| Crystal | Symmetry | System | Theory | Remark | Result | experimental value |
|---|---|---|---|---|---|---|
| Cu3Au-type AuAg3 | - | - | PBE+SOC | - | mean density of states in a window of roughly ±0.2 eV centred on EF 0.275 states/eV per atom; mean Fermi velocity ⟨vF⟩ 10.28 10⁵ m/s | - |
| Al2SnO5 | Cmcm | - | MACE-MPA-0 (machine-learned potential) | - | shear modulus (VRH average) 78.93 GPa; Young's modulus (Voigt–Reuss–Hill average) 205.6 GPa; ν_VRH 0.302; longitudinal wave velocity of the polycrystalline aggregate 7.744 km/s; S-wave velocity of the polycrystalline material 4.121 km/s; θD^el 611.2 K | - |
| La2Ag3Pd3Al4 | Amm2, #38 | -2.4% (100) biaxial strain | DFT-r2SCAN | - | V/N 18.7 Å^3/atom | - |
| Fe2Co3Pt3 | P-4m2 | +2.4% uniaxial strain along [001], other dimensions held | DFT-PBEsol | - | magnetization M 1.53 Bohr magnetons per atom | - |
| TiSiO4 | P-3m1 | at 4 GPa | DFT-PBE | - | effective mass of electrons 1.26 m_0 | - |
| Cs3As | Fm-3m | at 2 GPa | PBE+D3(BJ) | - | V/N 37.6 Å^3/atom | Cs3As (P63cm) at ambient pressure: volume 46.77 Å³/atom (293 K, diffraction) |
| PtNiSi2 | P4mm, #99 | - | DFT-r2SCAN | doubtful: it includes the strain energy of another functional's geometry | formation energy from the elements -0.46 eV/atom | - |
| L21 Ni2CuSn | - | - | DFT-PBEsol | - | V/N 12.8 Å^3/atom | volume 13.05 Å³/atom (diffraction) |
| SnPbSi2Ge4 | Fmm2, #42 | -1.5% (001) biaxial strain | DFT-PBEsol | - | V/N 25.0 Å^3/atom | - |
| YZrCl2 | - | two-dimensional structure, biaxial strain ε∥ = +3.6% | PET-MAD-S 1.6 (machine-learned potential) | without LO-TO splitting | top zone-centre optical mode 285 cm-1 | - |
| wurtzite MgS | - | +0.8% (0001) biaxial strain | DFT-PBE | - | energy difference ΔE with respect to the unstrained lattice 0.721 meV/atom; ⟨σ∥⟩ (tension positive) 0.721 GPa | - |
| InGaSe2 | - | sheet, -1% uniaxial strain along a shortest lattice vector | PET-OMat-S+D3(BJ) (machine-learned potential) | without LO-TO splitting | top zone-centre optical mode 264 cm-1 | - |